DFT-PBE gives Ni4Si3Ge (Pm, no. 6) (-2.25% (001) biaxial strain) an electronic density of states near the Fermi level (within about 0.2 eV) of 0.323 states/eV per atom, a strain energy of 10.24 meV atom⁻¹ and a direction-averaged in-plane stress σip (positive for tension) of -5.942 GPa. WC predicts that TaHfSr2O6 (P4/mmm, no. 123) has an electronic density of states near the Fermi level (within about 0.2 eV) of 0.235 states/eV per atom. DFT (LDA) predicts that NbRuC2 (P-6m2, no. 187) (at 6 gigapascals) has an electronic density of states near the Fermi level (within about 0.2 eV) of 0.822 states/eV per atom and a Fermi velocity averaged over the Fermi surface of 2.667 10⁵ m/s. DFT (LDA) predicts that SnNbBa2O6 (P4/mmm, no. 123) (remark: doubtful) has an electronic density of states near the Fermi level (within about 0.2 eV) of 0.251 states/eV per atom. DFT-PBEsol predicts that L11 PtCo has an electronic density of states near the Fermi level (within about 0.2 eV) of 1.089 states/eV per atom, a Fermi velocity averaged over the Fermi surface of 3.843 10⁵ m/s, a spin polarization around the Fermi energy of -64.98 % and a maximum spin magnetic moment on a single atom of 1.913 μ_B. In the lab, PtCo (P4/mmm) shows an ordered moment of 1.7 μB (powder, for Co, neutron diffraction). PBE+D3(BJ) gives ZrBr (R-3m, no. 166) (+0.8% (0001) biaxial strain) (remark: doubtful) an electronic density of states near the Fermi level (within about 0.2 eV) of 0.188 states/eV per atom. MS2 gives AlTiO3 (P3m1) (on the lattice of AlYO3) an electronic density of states near the Fermi level (within about 0.2 eV) of 0.581 states/eV per atom, a spin polarization around the Fermi energy of 93.08 % and a maximum spin magnetic moment on a single atom of 0.871 μ_B. DFT (r2SCAN) predicts that HgPSe2 (R-3m) (at 0.5 GPa) has an electronic density of states near the Fermi level (within about 0.2 eV) of 0.460 states/eV per atom and a Fermi velocity averaged over the Fermi surface of 7.099 10⁵ m/s.